crystal & space group & case & theory & remark & result & measured \\
\hline
Zn2In2O5 & P63/mmc & - & DFT-PBE & - & calculated band gap 0.72 eV & Zn2In2O5 (phase not stated): band gap 2.9 eV (3.6e+20 carriers per cm³) \\
NbTaLi2S6 & R3 & - & SevenNet-l3i5 (machine-learned potential) & without LO-TO splitting & highest Γ-point phonon frequency 436 1/cm & - \\
Sr2HfRuO6 & C2/m & +1.5% biaxial strain in the (001) plane & MS2 & - & density of electronic states g(E) within roughly 0.2 eV on either side of the Fermi level 0.162 states/eV per atom; spin polarisation of the electronic states near the Fermi level -98.56 %; largest local spin magnetic moment μ_spin 1.454 μB & - \\
GdLaRu4Si4 & Cmmm & +1% biaxial strain in the (010) plane & MACE-MPA-0 (machine-learned potential) & - & total energy per atom referenced to zero strain 2.983 meV atom⁻¹; average in-plane stress (tensile positive) 2.716 GPa & - \\
h-BN & P63/mmc & [11-20], [1-100] shear strain component = +0.75% & optB88-vdW & - & calculated lowest direct band-gap energy E_dir 3.647 eV & BN (hexagonal layered, P63/mmc): smallest direct gap 6.36 eV (film, 300 K, photocurrent excitation spectroscopy) \\
Hf2GeSiO8 & I-4 & under biaxial strain of +1.6% in the (001) plane & DFT-PBEsol & - & εzz (z normal to the (001) plane) -1.296 % & - \\
AlScN2 & R-3m & under biaxial strain of -1% in the (11-20) plane & DFT-PBE & - & lowest Γ-point phonon frequency excluding acoustic modes (imaginary reported as negative) 212.3 1/cm & - \\
In2Te3 & - & nanosheet & DFT-HSE06 & - & calculated band gap 1.34 eV & - \\
InScN2 & P4/mmm & - & rSCAN & - & incompressibility 199 GPa & - \\
InBPSb & P3m1 & - & DFT-PBEsol & - & calculated lowest direct band-gap energy E_dir 0.491 eV & - \\
Zn3Mg4O7 & R-3m & - & optB88-vdW & - & calculated lowest direct band-gap energy E_dir 2.151 eV & - \\
V2AgLaO6 & P4/mmm & under 8 GPa pressure & DFT-PBE & - & lattice constant a 3.795 Å; ρ 6.731 g/cc; average nearest-neighbor distance ⟨dNN⟩ 2.037 Å; distance from vanadium to the closest atom in its first coordination shell 1.818 Å; relative volume change -3.808 % & - \\
6H-SiC & P63mc & [11-20], [0001] shear strain component = +1.8% & GFN1-xTB (tight binding) & - & hole effective mass (harmonic mean over directions) 1.005 mₑ; total energy per atom referenced to zero strain 1.331 meV atom⁻¹; shear stress 2.094 GPa & unstrained SiC (6H, P63mc): hole mass 1 m_e (single overall value) \\
InGa3Sb4 & Amm2 & - & PET-OMat-S (machine-learned potential) & - & lowest Γ-point phonon frequency excluding acoustic modes (imaginary reported as negative) 30.72 1/cm & - \\
AgHF2 & R-3m & - & DFT-PBEsol & doubtful; without LO-TO splitting & highest Γ-point phonon frequency 1721 1/cm & - \\
PtHg & P4/mmm & - & DFT-PBEsol & doubtful: it includes the strain energy of another functional's geometry & formation enthalpy 0.01 eV per atom & - \\
GaFe2InO6 & P-3m1 & under biaxial strain of +0.75% in the (10-10) plane & DFT-PBE & - & c 12.29 Å; ρ 5.665 g/cc; average nearest-neighbor distance ⟨dNN⟩ 2.004 Å; distance from gallium to the closest atom in its first coordination shell 2.096 Å; maximum distance from Ga to its first-shell neighbors 2.131 Å; εzz (z normal to the (10-10) plane) -0.822 % & - \\
HfTe2 & P-3m1 & -4.5% uniaxial strain along [1-100] & optB88-vdW & - & calculated band gap 0.00 eV & - \\
VHfO4 & P-4m2 & - & revTPSS & doubtful: it includes the strain energy of another functional's geometry & formation enthalpy -2.76 eV per atom & - \\
Ga2SeS & - & sheet & PET-OMat-S (machine-learned potential) & without LO-TO splitting & highest Γ-point phonon frequency 321 1/cm & - \\
Y2O3 & R-3c & under biaxial strain of -0.75% in the (0001) plane & DFT-PBEsol & - & atomic volume 14.2 Å³/atom & unstrained Y2O3 (Ia-3): volume 14.87 Å³/atom (diffraction) \\
MoP & P-6m2 & at 5 GPa & DFT-PBE & - & density of electronic states g(E) within roughly 0.2 eV on either side of the Fermi level 0.387 states/eV per atom; Fermi-surface average of vF 6.234 10⁵ m/s & - \\
B2 ScRu & Pm-3m & +0.75% biaxial strain in the (001) plane & DFT-PBE & - & density of electronic states g(E) within roughly 0.2 eV on either side of the Fermi level 0.978 states/eV per atom; Fermi-surface average of vF 4.911 10⁵ m/s; total energy per atom referenced to zero strain 1.363 meV atom⁻¹; average in-plane stress (tensile positive) 1.937 GPa & - \\
HfAl2BaO6 & P4/mmm & - & DFT-PBE & - & calculated band gap 2.14 eV & - \\
SnTi2PbO6 & P4/mmm & under 3 GPa pressure & DFT-HSE06 & - & calculated lowest direct band-gap energy E_dir 2.289 eV & - \\
Nb4TaN5 & P-6m2 & - & DFT-PBEsol & - & atomic volume 10.6 Å³/atom & - \\
α-SnO & P4/nmm & - & PBE+D3(BJ) & - & density of electronic states g(E) within roughly 0.4 eV on either side of the Fermi level 0.045 states/eV per atom; energy difference ΔE with respect to Cmce (form 1) -123.5 meV atom⁻¹ & - \\
Sn2ZrTiO6 & Pmm2 & - & MACE-MPA-0 (machine-learned potential) & without LO-TO splitting & highest Γ-point phonon frequency 792 1/cm & - \\
NaCoMnF6 & P42nm & - & PBE+U & - & formation enthalpy -2.69 eV per atom & - \\
Sn3Ge5 & P3m1 & under 2 GPa pressure & GFN1-xTB (tight binding) & without LO-TO splitting & highest Γ-point phonon frequency 250 1/cm & - \\
V2PbBaO6 & P-6m2 & in the BaCaV2O6 lattice & DFT-PBE & doubtful: the gap is so narrow that the bands may be crossed or inverted & calculated band gap 0.08 eV & - \\
Pt2Si & I4/mmm & - & CHGNet 0.3.0 (machine-learned potential) & doubtful & atomic volume 15.8 Å³/atom & volume 15.49 Å³/atom (diffraction) \\